With HSE06 hybrid DFT, we obtain for rock-salt SnTe [Fm-3m] (+1.5% uniaxial strain along [111], other dimensions held) a calculated min. direct gap of 0.357 eV and a median optical transition energy of 1.717 eV. Measurements on unstrained SnTe (rock salt, Fm-3m) find a band gap of 0.18 eV.

With evGW@r2SCAN, we obtain for Sb2SSe2 [No. 160] a calculated min. direct gap of 0.674 eV. When Sb2SSe2 (alloy, Pnma) is measured, the band gap is 1.25 eV (nanostructure, optical absorption).